Calculated properties

Calculations on beta-GeTe with PW91 yield an arithmetic mean of the Voigt and Reuss shear moduli of 40.69 GPa, an E$_{VRH}$ of 95.97 GPa, a stiffness matrix element C11 of 148.8 GPa, a stiffness matrix element C12 of 0.36 GPa and a stiffness matrix element C44 of 26.57 GPa. Experiment gives GeTe (R3m) a shear modulus of 23.4 GPa (ultrasonic pulse-echo time of flight). Experiment gives GeTe (rhombohedral, R3m) a Young's modulus of 58.5 GPa (ceramic, 300 K, derived from ultrasonic sound velocities).

Calculations on HfZr$_2$Cr (Pmmm) with MACE-MPA-0 (machine-learned potential) yield an arithmetic mean of the Voigt and Reuss shear moduli of 26.16 GPa, an E$_{VRH}$ of 71.05 GPa, a Voigt-Reuss-Hill Poisson ratio ν$_{VRH}$ of 0.358, a longitudinal acoustic velocity (polycrystalline average) of 3.777 km s⁻¹, a v$_t$ (polycrystal) of 1.776 km s⁻¹ and a Debye temperature from elastic constants of 216.8 K.

Calculations on Ca2TiSnO6 (Fm-3m) with rigid-ion Morse (force field) (remark: doubtful: the cell is unstable against strain in DFT) yield an arithmetic mean of the Voigt and Reuss shear moduli of 95.76 GPa, an E$_{VRH}$ of 241.4 GPa, a stiffness matrix element C11 of 296.1 GPa, a stiffness matrix element C12 of 104.1 GPa, a stiffness matrix element C44 of 95.57 GPa and a Voigt-Reuss-Hill Poisson ratio ν$_{VRH}$ of 0.261.

Calculations on beta-Pd$_3$Mg (Pm$\bar{3}$m) with PET-OMAD-S (machine-learned potential) yield an arithmetic mean of the Voigt and Reuss shear moduli of 43.56 GPa, an E$_{VRH}$ of 119.0 GPa, a stiffness matrix element C11 of 170.5 GPa, a stiffness matrix element C12 of 136.0 GPa, a stiffness matrix element C44 of 79.48 GPa and a Voigt-Reuss-Hill Poisson ratio ν$_{VRH}$ of 0.366.

Calculations on LaSc$_2$AlN$_4$ (P2/m) with r2SCAN meta-GGA yield an arithmetic mean of the Voigt and Reuss shear moduli of 94.54 GPa, an E$_{VRH}$ of 239.4 GPa, a Voigt-Reuss-Hill Poisson ratio ν$_{VRH}$ of 0.266, a longitudinal acoustic velocity (polycrystalline average) of 7.653 km s⁻¹ and a v$_t$ (polycrystal) of 4.321 km s⁻¹.

With SevenNet-l3i5 (machine-learned potential), we obtain for PbBiO$_3$ (Pm$\bar{3}$m) an arithmetic mean of the Voigt and Reuss shear moduli of 42.72 GPa, an E$_{VRH}$ of 113.5 GPa, a stiffness matrix element C11 of 218.4 GPa, a stiffness matrix element C12 of 56.55 GPa, a stiffness matrix element C44 of 27.04 GPa and a Voigt-Reuss-Hill Poisson ratio ν$_{VRH}$ of 0.329.

With GGA-PBEsol, we obtain for CsAlF$_4$ (I$\bar{4}$m2) an arithmetic mean of the Voigt and Reuss shear moduli of 6.66 GPa, an E$_{VRH}$ of 17.65 GPa, a stiffness matrix element C11 of 29.79 GPa, a stiffness matrix element C12 of 12.08 GPa, a stiffness matrix element C13 of 11.59 GPa and a stiffness matrix element C33 of 23.04 GPa.

With SevenNet-0 (machine-learned potential), we obtain for fluorite-type IrO$_2$ (remark: doubtful: the cell is unstable against strain in DFT) an arithmetic mean of the Voigt and Reuss shear moduli of 78.01 GPa, an E$_{VRH}$ of 215.8 GPa, a stiffness matrix element C11 of 462.6 GPa, a stiffness matrix element C12 of 230.8 GPa, a stiffness matrix element C44 of 59.55 GPa and a Voigt-Reuss-Hill Poisson ratio ν$_{VRH}$ of 0.383.

With MACE-MPA-0 (machine-learned potential), we obtain for Cs$_3$RbClI$_3$ (R$\bar{3}$m) an arithmetic mean of the Voigt and Reuss shear moduli of 6.10 GPa, an E$_{VRH}$ of 15.49 GPa, a stiffness matrix element C11 of 19.14 GPa, a stiffness matrix element C12 of 6.69 GPa, a stiffness matrix element C13 of 8.36 GPa and a stiffness matrix element C33 of 16.09 GPa.

Calculations on SnSeS (P$\bar{3}$m1) with PBE+D3(BJ) yield an arithmetic mean of the Voigt and Reuss shear moduli of 21.28 GPa, an E$_{VRH}$ of 53.00 GPa, a stiffness matrix element C11 of 113.5 GPa, a stiffness matrix element C12 of 31.24 GPa and a stiffness matrix element C13 of 15.44 GPa.

Calculations on Bi$_2$O$_2$S (I4/mmm) with PBE+D3(BJ) yield an arithmetic mean of the Voigt and Reuss shear moduli of 22.33 GPa, an E$_{VRH}$ of 61.83 GPa, a stiffness matrix element C11 of 169.7 GPa, a stiffness matrix element C12 of 75.28 GPa and a stiffness matrix element C13 of 43.42 GPa.

Calculations on SiSn (Pm-3m) with GFN1-xTB (tight binding) yield an arithmetic mean of the Voigt and Reuss shear moduli of 26.64 GPa, an E$_{VRH}$ of 75.70 GPa, a ΔE relative to P3m1 of -111.6 meV per atom and a Voigt-Reuss-Hill Poisson ratio ν$_{VRH}$ of 0.421.

Calculations on ordered InP$_{0.8}$As$_{0.2}$ (Imm2) with GGA-PBE yield an arithmetic mean of the Voigt and Reuss shear moduli of 29.98 GPa and an E$_{VRH}$ of 76.54 GPa.

With GGA-PBEsol, we obtain for InAlO$_3$ (Imma) (remark: doubtful) an arithmetic mean of the Voigt and Reuss shear moduli of 106.2 GPa and an E$_{VRH}$ of 270.0 GPa.

With SevenNet-0 (machine-learned potential), we obtain for Cr2MoN3 (P-3m1) an arithmetic mean of the Voigt and Reuss shear moduli of 33.17 GPa, an E$_{VRH}$ of 96.11 GPa, a stiffness matrix element C11 of 338.9 GPa, a stiffness matrix element C12 of 283.9 GPa, a stiffness matrix element C13 of 289.6 GPa and a stiffness matrix element C33 of 452.4 GPa.

Calculations on Al5P4As (I-4) with GFN1-xTB (tight binding) yield an arithmetic mean of the Voigt and Reuss shear moduli of 36.59 GPa, an E$_{VRH}$ of 93.40 GPa, a stiffness matrix element C11 of 110.0 GPa, a stiffness matrix element C12 of 45.07 GPa, a stiffness matrix element C13 of 53.59 GPa and a stiffness matrix element C33 of 101.8 GPa.

Calculations on HgS (F$\bar{4}$3m) (on the lattice of HgSe) with GGA-PBEsol yield an arithmetic mean of the Voigt and Reuss shear moduli of 18.28 GPa, an E$_{VRH}$ of 45.24 GPa, a stiffness matrix element C11 of 43.71 GPa, a stiffness matrix element C12 of 21.26 GPa, a stiffness matrix element C44 of 25.34 GPa and a Voigt-Reuss-Hill Poisson ratio ν$_{VRH}$ of 0.238. In the lab, unstrained HgS (cubic, F-43m) shows a C11 of 81.3 GPa. In the lab, unstrained HgS (β, F-43m) shows a C12 of 62.2 GPa (300 K) and a C44 of 26.4 GPa (300 K).

With GGA-PBEsol, we obtain for spinel CdCr2Se4 (Fd-3m) an arithmetic mean of the Voigt and Reuss shear moduli of 25.62 GPa, an E$_{VRH}$ of 69.06 GPa, a stiffness matrix element C11 of 98.70 GPa, a stiffness matrix element C12 of 64.15 GPa, a stiffness matrix element C44 of 33.36 GPa and a largest atomic spin magnetic moment of 2.795 Bohr magnetons.

With PET-OMat-S+D3(BJ) (machine-learned potential), we obtain for LiCaSb (P4/nmm) an arithmetic mean of the Voigt and Reuss shear moduli of 30.55 GPa, an E$_{VRH}$ of 73.32 GPa, a stiffness matrix element C11 of 93.76 GPa, a stiffness matrix element C12 of 14.33 GPa, a stiffness matrix element C13 of 25.88 GPa and a stiffness matrix element C33 of 54.10 GPa.

Calculations on B$_2$Al$_4$AsPSb$_4$ (P3m1) with GGA-PBE (remark: doubtful) yield an arithmetic mean of the Voigt and Reuss shear moduli of 31.65 GPa, an E$_{VRH}$ of 81.80 GPa, a stiffness matrix element C11 of 101.6 GPa, a stiffness matrix element C12 of 55.15 GPa, a stiffness matrix element C13 of 32.00 GPa and a stiffness matrix element C33 of 151.2 GPa.

With SevenNet-0 (machine-learned potential), we obtain for Sr$_3$TiRu$_2$O$_9$ (Cmmm) an arithmetic mean of the Voigt and Reuss shear moduli of 63.33 GPa, an E$_{VRH}$ of 167.7 GPa, a Voigt-Reuss-Hill Poisson ratio ν$_{VRH}$ of 0.324, a longitudinal acoustic velocity (polycrystalline average) of 6.459 km s⁻¹, a v$_t$ (polycrystal) of 3.296 km s⁻¹ and a Debye temperature from elastic constants of 474.1 K.

With PET-OMat-S (machine-learned potential), we obtain for HfMoO4 (P21) an arithmetic mean of the Voigt and Reuss shear moduli of 97.05 GPa, an E$_{VRH}$ of 253.1 GPa, a Voigt-Reuss-Hill Poisson ratio ν$_{VRH}$ of 0.304, a longitudinal acoustic velocity (polycrystalline average) of 6.505 km s⁻¹, a v$_t$ (polycrystal) of 3.452 km s⁻¹ and a Debye temperature from elastic constants of 508.8 K.

With GGA-PBE, we obtain for CuInS2 (Pmn21) an arithmetic mean of the Voigt and Reuss shear moduli of 23.16 GPa, an E$_{VRH}$ of 61.53 GPa, a Voigt-Reuss-Hill Poisson ratio ν$_{VRH}$ of 0.329, a longitudinal acoustic velocity (polycrystalline average) of 4.452 km s⁻¹, a v$_t$ (polycrystal) of 2.250 km s⁻¹ and a Debye temperature from elastic constants of 268.0 K. When CuInS2 (chalcopyrite, I-42d) is measured, the Debye temperature is 264 K.

With PET-OMat-S (machine-learned potential), we obtain for GeVCSn (P3m1) (remark: not the ground state) an arithmetic mean of the Voigt and Reuss shear moduli of 15.11 GPa, an E$_{VRH}$ of 42.17 GPa, a stiffness matrix element C11 of 81.88 GPa, a stiffness matrix element C12 of 47.31 GPa, a stiffness matrix element C13 of 82.77 GPa and a stiffness matrix element C33 of 133.4 GPa.

Calculations on SbBiO4 (Cmcm) with GGA-PBEsol yield an arithmetic mean of the Voigt and Reuss shear moduli of 51.43 GPa, an E$_{VRH}$ of 133.0 GPa, a Voigt-Reuss-Hill Poisson ratio ν$_{VRH}$ of 0.293, a longitudinal acoustic velocity (polycrystalline average) of 4.820 km s⁻¹ and a v$_t$ (polycrystal) of 2.609 km s⁻¹.

With rigid-ion Morse (force field), we obtain for MgZn$_5$O$_6$ (Cm) an arithmetic mean of the Voigt and Reuss shear moduli of 37.52 GPa and an E$_{VRH}$ of 103.6 GPa.

Calculations on ordered Hf$_{0.5}$Zr$_{0.5}$Si$_2$ (F222) with PET-OMat-S (machine-learned potential) yield an arithmetic mean of the Voigt and Reuss shear moduli of 83.93 GPa and an E$_{VRH}$ of 205.3 GPa.

With EAM (force field), we obtain for Fe2PtPd (Pmmm) an arithmetic mean of the Voigt and Reuss shear moduli of 57.65 GPa and an E$_{VRH}$ of 156.9 GPa.

With rigid-ion Morse (force field), we obtain for Ba$_3$SnTi$_2$O$_9$ (P4/mmm) an arithmetic mean of the Voigt and Reuss shear moduli of 90.75 GPa, an E$_{VRH}$ of 228.8 GPa, a stiffness matrix element C11 of 240.1 GPa, a stiffness matrix element C12 of 115.4 GPa, a stiffness matrix element C13 of 119.2 GPa and a stiffness matrix element C33 of 246.2 GPa.

With MACE-MPA-0 (machine-learned potential), we obtain for VTaO$_4$ (P2$_1$) an arithmetic mean of the Voigt and Reuss shear moduli of 80.86 GPa, an E$_{VRH}$ of 212.2 GPa, a Voigt-Reuss-Hill Poisson ratio ν$_{VRH}$ of 0.312, a longitudinal acoustic velocity (polycrystalline average) of 6.222 km s⁻¹, a v$_t$ (polycrystal) of 3.251 km s⁻¹ and a Debye temperature from elastic constants of 491.3 K.

Calculations on SrFI (P63/mmc) with SevenNet-l3i5 (machine-learned potential) yield an arithmetic mean of the Voigt and Reuss shear moduli of 18.33 GPa, an E$_{VRH}$ of 46.99 GPa, a stiffness matrix element C11 of 76.36 GPa, a stiffness matrix element C12 of 34.88 GPa, a stiffness matrix element C13 of 16.68 GPa and a stiffness matrix element C33 of 48.37 GPa.

Calculations on Ba$_3$ZrSn$_2$O$_9$ (P4/mmm) with MACE-MPA-0 (machine-learned potential) yield an arithmetic mean of the Voigt and Reuss shear moduli of 82.36 GPa, an E$_{VRH}$ of 205.9 GPa, a stiffness matrix element C11 of 254.0 GPa, a stiffness matrix element C12 of 76.47 GPa, a stiffness matrix element C13 of 78.71 GPa and a stiffness matrix element C33 of 259.2 GPa.